Calculated properties

At the DFT-PBEsol level, AgCu5Sb2 [Amm2] (remark: doubtful: it relaxed to a cell whose proportions differ from the given one's by over 8%) shows a volume of 15.1 Å³ per atom.
According to DFT-r2SCAN, Ag2TaNbO6 [R3] has a theoretical band gap of 2.32 eV.
At the DFT-PBE level, Ti3Mo5CN7 [Cm] shows a shortest distance from Ti to its first shell of neighbours of 2.126 Å and a longest distance from Ti to its first shell of neighbours of 2.187 Å.
In experiments on Cd0.5Zn0.5S0.5Se0.5 (wurtzite, P63mc), the band gap is 2.45 eV (film, 300 K, optical transmission). According to GW (G0W0 from LDA), CdZnSSe [P3m1] has a theoretical smallest direct gap of 1.832 eV.
According to DFT-PBEsol, TiSiO4 [F-43m] has a shear modulus (Hill average) of 25.67 GPa, a Young's modulus (Hill average) of 71.73 GPa, an elastic constant C11 of 138.5 GPa, an elastic constant C12 of 104.6 GPa and an elastic constant C44 of 33.90 GPa.
Measurements on InAs (P63mc) find a highest zone-centre phonon of 217.2 cm⁻¹ (nanostructure, 78 K, Raman scattering). According to DFT-PBEsol, wurtzite InAs (+1% (0001) biaxial strain, out-of-plane dimension fixed) (remark: without LO-TO splitting) has a highest zone-center phonon frequency of 206 cm⁻¹.
At the GFN1-xTB (tight binding) level, SnSi5C6 [P3m1] shows an elastic constant C13 of 82.41 GPa, an elastic constant C33 of 425.4 GPa and an elastic constant C44 of 96.84 GPa.
According to GLLB-SC, Na2TaNbO6 [R3] (remark: doubtful) has a hole mass (harmonic mean over directions) of 3.379 m_e.
According to DFT (LDA), Ba3In2O6 [I4/mmm] (-0.8% biaxial strain in the (100) plane) has a mean electron effective mass of 0.30 electron masses.
In the lab, Ag (Fm-3m) shows a bulk modulus of 103.6 GPa. At the DFT-PBEsol level, Ag [Fm-3m] shows a bulk modulus of 119 GPa.
Experimentally, unstrained KF (Fm-3m) has a band gap of 10.8 eV. According to DFT-HSE06, KF [Fm-3m] (-1% uniaxial strain along [001]) has a theoretical smallest direct gap of 8.296 eV.
At the DFT-PBE level, ordered CdSe0.5Te0.5 [R3m] (-1% biaxial strain parallel to (0001)) shows a strain normal to the (0001) plane of 0.793 %.